Computed values

DFT (LDA) predicts that Pb2SSe [P4mm] has a V/N of 26.4 A^3/atom.
DFT-PBEsol predicts that SnSi3 [P3m1] has a V/N of 23.4 A^3/atom.
DFT-PBE gives CuGaOTe [P3m1] (at 1.5 GPa) a V/N of 19.1 A^3/atom.
PET-OMAD-S+D3(BJ) (machine-learned potential) predicts that Hf3ZrO8 [Pmm2] (+0.75% biaxial strain in the (100) plane) has a V/N of 10.8 A^3/atom.
DFT-PBE predicts that B2O7PbSc2 [R32] (+2% uniaxial strain along [0001]) has a V/N of 17.2 A^3/atom.
DFT-PBE gives AlInSb2 [P-4m2] (-2.25% biaxial strain in the (001) plane) a V/N of 32.6 A^3/atom.
DFT-r2SCAN gives Hf2N6VZr3 [C2] (-3% uniaxial strain along [010]) a V/N of 11.3 A^3/atom.
As measured, GaP (F-43m) has a volume of 20.24 Å³/atom (diffraction). DFT-PBEsol gives cubic GaP a V/N of 20.1 A^3/atom.